First-principles data

Q: What does r2SCAN meta-GGA give for orthorhombic PrIrGe₂ (space group #71)?
A: The V/N is 20.1 Å³ per atom.

Q: What does r2SCAN meta-GGA give for orthorhombic Zr₂AlGe (space group #38)?
A: The formation enthalpy is -0.77 eV/atom.

Q: What does GGA-PBE give for tetragonal Ba₂CaLaSi₂ (space group #115)?
A: The formation enthalpy is -0.40 eV/atom.

Task: estimate the r2SCAN+rVV10 result for orthorhombic TiSnO₄ (space group #65).
Answer: hole effective mass in the heaviest direction 2.08 m_0, splitting between the top two valence bands at the VBM 0.70 eV, minimum CB to CB+1 separation ΔE_min around the CBM 1.02 eV and minimum VB1–VB2 splitting over states near the VBM 0.54 eV

Q: What does r2SCAN meta-GGA give for Ir2GaB (space group Amm2)?
A: The net spin moment is 0.00 μB per atom.

Task: estimate the VASP (r2SCAN) result for +0.3%-strained Si with B concentration 1×10¹³ cm⁻³.
Answer: E_b 35.9 meV, root mean square (RMS) radius 2.97 nm and temperature of free-carrier freeze-out 42.7 K

Task: estimate the VASP (RPBE) result for Os(0001) at 100 °C and 100 Pa (remark: counted from water less hydrogen).
Answer: energy of O(ads) 0.07 eV

Q: What does r2SCAN+rVV10 give for cubic Na₃SbSe₄?
A: The V/N is 25.6 Å³ per atom.
Measurements on it find a volume of 26.38 Å³/atom (diffraction).

Task: estimate the r2SCAN meta-GGA result for orthorhombic La₂O₂(CN₂) (space group #69).
Answer: net spin moment 0.00 μB per atom

Task: estimate the r2SCAN meta-GGA result for orthorhombic MgCuGa (space group #74).
Answer: V/N 15.3 Å³ per atom

Task: estimate the r2SCAN+D4 result for monoclinic GaAlS₃ (space group #9).
Answer: density 2.99 g/cm^3 and energy above the lowest-energy combination of other phases 14 meV per atom

Task: estimate the HSE06 hybrid DFT result for cubic CsPaO₃ (space group #221).
Answer: theoretical band-gap energy 4.80 eV

Q: What does our DFT code (PBEsol) give for Si: the Si(001) surface with 2 Br and 1 H added, and 2 Si removed, structure 0f21bc?
A: The relative energy (starting structure = 0) is 0.05 eV.

Q: What does HSE06 hybrid DFT give for hexagonal LaBr3 (space group P63/m)?
A: The theoretical band-gap energy is 4.65 eV.
In experiments on it, the band gap is 5.9 eV.

Q: What does GGA-PBE give for B2 ThTe?
A: The V/N is 28.6 Å³ per atom.
Measurements on it find a volume of 28.02 Å³/atom (diffraction).

Task: estimate the VASP (PBEsol) result for SiC (polytype 4H, dopant Al, dopant concentration 10^20.5/cm³, growth temp. 2200 °C, anion share 1).
Answer: log10 of the free hole concentration p in cm⁻³ 20.50, acceptor binding energy 0.160 eV, log10 of the compensating charge concentration in cm⁻³ 17.08 and chemical potential excess over saturation -0.202 eV

Task: estimate the RPBE result for Sr3MgV2O9 (space group P-3m1) (compare: mixture).
Answer: RPBE equilibrium volume 12.36 Å³ per atom and formation energy computed using the RPBE functional -2.541 eV/atom

Q: What does HSE06 hybrid DFT give for ⅔ CF3 + ⅓ As on Ge(111)?
A: The ionization energy I is 6.20 eV.

Q: What does our DFT code (r2SCAN) give for Si, doped with 10^19.55 cm⁻³ Ga, grown at 1200 °C?
A: The log10 of the free hole concentration p in cm⁻³ is 19.55, the acceptor binding energy is 0.0398 eV, the log₁₀ of the solute saturation concentration in cm⁻³ is 20.51 and the chemical potential excess over saturation is -0.451 eV.

Q: What does r2SCAN meta-GGA give for tetragonal ScGa(PO₄)₂ (space group #119)?
A: The V/N is 10.0 Å³ per atom.

Q: What does r2SCAN+rVV10 give for tetragonal AcAgTe₂ (space group #113)?
A: The V/N is 36.1 Å³ per atom.

Task: estimate the r2SCAN meta-GGA result for huntite-type GdAl₃(BO₃)₄.
Answer: theoretical band-gap energy 4.47 eV
When GdAl3(BO3)4 (R32) is measured, the optical gap is 7.08 eV (UV transmission cut-off edge).

Q: What does GGA-PBE give for a (112̄0)-oriented surface of millerite (NiS) (space group #160) (non-spin-polarized)?
A: The E_vac − E_F is 5.48 eV.

Q: What does r2SCAN meta-GGA give for tetragonal EuScSb (space group #139)?
A: The formation enthalpy is -1.03 eV/atom.